Calculated properties

We ran r²SCAN on Cl6 In1 K1 Li2 (#148) (remark: without LO-TO splitting) and found that its top optical phonon is 319 cm-1.
When Al1 Br1 I2 (#2) is calculated with r²SCAN+D3(BJ) (remark: without LO-TO splitting), the top optical phonon is 437 cm-1.
We ran HSE on Al1 Mo1 Nb1 Ti1 (#99) (+1.8% shear strain between [001] and [110]) (remark: without LO-TO splitting) and found that its top optical phonon is 320 cm-1.
We ran PET-OMat-S (machine-learned potential) on In3GaPAs3 (Amm2) (remark: without LO-TO splitting) and found that its top optical phonon is 280 cm-1.
When zinc-blende beryllium telluride (+4.5% shear strain between [110] and [001]) is calculated with r²SCAN (remark: without LO-TO splitting), the top optical phonon is 471 cm-1. In the lab, BeTe (F-43m) shows a highest zone-centre phonon of 461 cm⁻¹ (film, Raman scattering).
When C2 Ge1 N4 (#224) (on the lattice of SiC2N4) is calculated with PET-MAD-S 1.6+D3(BJ) (machine-learned potential) (remark: without LO-TO splitting), the top optical phonon is 2638 cm-1.
We ran HSE on Ca2RhPt3 (R-3m) (remark: without LO-TO splitting) and found that its top optical phonon is 236 cm-1.
When Mg5 S4 Te1 (#119) (+2.25% biaxial strain in the (001) plane) is calculated with SevenNet-0 (machine-learned potential) (remark: without LO-TO splitting), the top optical phonon is 328 cm-1.
We ran r²SCAN+D3(BJ) on Hf1 S1 Se1 (#156) (at 0.5 GPa) (remark: without LO-TO splitting) and found that its top optical phonon is 327 cm-1.
When beta-beryllium monoxide (+2% uniaxial strain along [110], other dimensions held) is calculated with PET-MAD-S 1.6 (machine-learned potential) (remark: without LO-TO splitting), the top optical phonon is 981 cm-1. When unstrained BeO (bromellite, P63mc) is measured, the highest zone-centre phonon is 1097 cm⁻¹ (Raman).
When Ge3Si7 (R3m) (+1.5% biaxial strain in the (0001) plane) is calculated with Tersoff (force field) (remark: without LO-TO splitting), the top optical phonon is 512 cm-1. Experimentally, Ge3Si7 (alloy, Fd-3m) has a highest zone-centre phonon of 499 cm⁻¹ (film, Raman).
When H4 I1 N1 (#44) is calculated with GGA-PBEsol (remark: without LO-TO splitting), the top optical phonon is 3272 cm-1.
We ran GGA-PBEsol on NbFePtPd (I-4m2) (on the lattice of VFePtPd) (remark: without LO-TO splitting) and found that its top optical phonon is 229 cm-1.
When Bi1 O2 S1 Y1 (#156) (on the lattice of LaBiO2S) is calculated with PET-OMAD-S (machine-learned potential) (remark: without LO-TO splitting), the top optical phonon is 403 cm-1.
When hexagonal InGaO3 (P63/mmc) (+1.6% biaxial strain in the (11-20) plane) is calculated with GGA-PBEsol (remark: without LO-TO splitting), the top optical phonon is 621 cm-1.
When As3 Ga6 P2 Sb1 (#115) is calculated with GGA-PBEsol (remark: without LO-TO splitting), the top optical phonon is 351 cm-1.